DFT results

Li₂SrGeS₄ (I-42m), (001) biaxial strain, ε∥ = +1.6%, ε⊥ = 0 by DFT (LDA) (remark: without LO-TO splitting) → highest zone-center phonon 385 cm-1
Hg2SSe (P3m1), -0.75% biaxial strain in the (0001) plane by PET-OMat-S (machine-learned potential) (remark: without LO-TO splitting) → highest zone-center phonon 226 cm-1
PdAgCuSb (P3m1) by DFT-PBEsol (remark: without LO-TO splitting) → highest zone-center phonon 202 cm-1
AlBNP (P3m1), in the GaBNP lattice by DFT-PBE (remark: without LO-TO splitting) → highest zone-center phonon 796 cm-1
Ce₂ZrS₆ (P-3m1) by DFT-PBEsol (remark: without LO-TO splitting) → highest zone-center phonon 293 cm-1
α-Ti (P63/mmc) by SevenNet-l3i5 (machine-learned potential) (remark: without LO-TO splitting) → highest zone-center phonon 111 cm-1
Ca2ZnO2Cl2 (I4/mmm), at 5 GPa by DFT-PBEsol (remark: without LO-TO splitting) → highest zone-center phonon 643 cm-1
VWB₄ (P-6m2) by PET-OMat-S (machine-learned potential) (remark: without LO-TO splitting) → highest zone-center phonon 947 cm-1
Ge₃Si (P-6m2) by DFT-PBE (remark: without LO-TO splitting) → highest zone-center phonon 444 cm-1
MgZnGeO4 (I212121) by MACE-MPA-0 (machine-learned potential) (remark: without LO-TO splitting) → highest zone-center phonon 712 cm-1
MgCdF4 (Cmmm) by PET-OMAD-S (machine-learned potential) (remark: without LO-TO splitting) → highest zone-center phonon 480 cm-1
LaP₃O₈ (Cm) by MACE-MPA-0 (machine-learned potential) (remark: without LO-TO splitting) → highest zone-center phonon 1239 cm-1
Cd₂SSe (P3m1), +1.5% uniaxial deformation along [0001] by DFT-PBE (remark: without LO-TO splitting) → highest zone-center phonon 244 cm-1
BiSbSeTe₂, two-dimensional crystal by DFT (LDA) (remark: without LO-TO splitting) → highest zone-center phonon 187 cm-1
tantalum disulfide, two-dimensional crystal by DFT-PBE (remark: without LO-TO splitting) → highest zone-center phonon 384 cm-1
cubic strontium titanate (Pm-3m), under biaxial strain of +1% in the (001) plane by DFT-PBEsol (remark: without LO-TO splitting) → highest zone-center phonon 534 cm-1 [observed: unstrained SrTiO3 (cubic perovskite, Pm-3m): highest zone-centre phonon 544 cm⁻¹ (single crystal, 300 K, infrared ellipsometry)]